First-principles data

ZnAuLaP2 in P3m1, No. 156
functional: HSE06
V/N: 20.8 Å^3/atom

Ga2In3As4Sb in R3m, No. 160, +2% biaxial strain in the (0001) plane
functional: PBEsol
V/N: 28.0 Å^3/atom

PdNiSn in P42/mmc
functional: PET-OMat-S (machine-learned potential)
V/N: 17.6 Å^3/atom

TlSc2O4F in C2/m, No. 12
functional: r2SCAN
V/N: 11.4 Å^3/atom

Ca3PF3 in P2_1/m, No. 11
functional: r2SCAN+D3(BJ)-ATM
V/N: 20.4 Å^3/atom

VZrN in P3m1, No. 156
functional: r2SCAN
V/N: 13.3 Å^3/atom

Hf2NbIn in P4/mmm
functional: r2SCAN
V/N: 20.9 Å^3/atom

InPt4Y in F-43m, No. 216
functional: GAM
V/N: 18.9 Å^3/atom

SbI3Br2Cl6 in P-1, No. 2, at 6 GPa
functional: LDA
V/N: 23.0 Å^3/atom

LiNa7S4 in Pm, No. 6
functional: r2SCAN
V/N: 20.2 Å^3/atom

chalcopyrite magnesium silicon diphosphide, +1% uniaxial strain along [100]
functional: PBEsol
V/N: 20.7 Å^3/atom
lab value: unstrained MgSiP2 (I-42d): volume 20.65 Å³/atom (diffraction)

Al3P2As in P-4m2, No. 115, at 1 GPa
functional: PBEsol
V/N: 21.0 Å^3/atom

CdPbCaO2Br2 in Cm, No. 8
functional: r2SCAN+rVV10
V/N: 21.6 Å^3/atom

AuIn3Sb4 in I-42m, No. 121
functional: PBEsol
V/N: 33.1 Å^3/atom

GaIn2YN4 in Pmm2, No. 25
functional: LDA
V/N: 14.5 Å^3/atom

PdLi2F3Br in Amm2, No. 38
functional: OFR2
V/N: 14.0 Å^3/atom

ScGe (scandium monogermanide) in Cmcm, No. 63, +0.8% biaxial strain in the (001) plane
functional: LDA
V/N: 18.2 Å^3/atom

MnPt in R-3m, No. 166
functional: HSE06
remark: not the ground state; doubtful
V/N: 12.9 Å^3/atom
lab value: MnPt (P4/mmm): volume 14.66 Å³/atom (diffraction)

W2TiSi2C5 in R3m, +2% uniaxial strain along [0001]
functional: r2SCAN+rVV10
V/N: 11.9 Å^3/atom

Ti2GeN in R-3m, No. 166
functional: HSE06
V/N: 12.8 Å^3/atom

YPtP2 in I-4m2
functional: r2SCAN+rVV10
V/N: 18.4 Å^3/atom

Al2MnY in Cmcm, No. 63
functional: HSE12s
V/N: 20.5 Å^3/atom

W3MoNb6 in Amm2, No. 38
functional: r2SCAN+D3(BJ)
V/N: 16.8 Å^3/atom

NiHfTi2 in P4/mmm, No. 123
functional: vdW-DF-cx
V/N: 15.9 Å^3/atom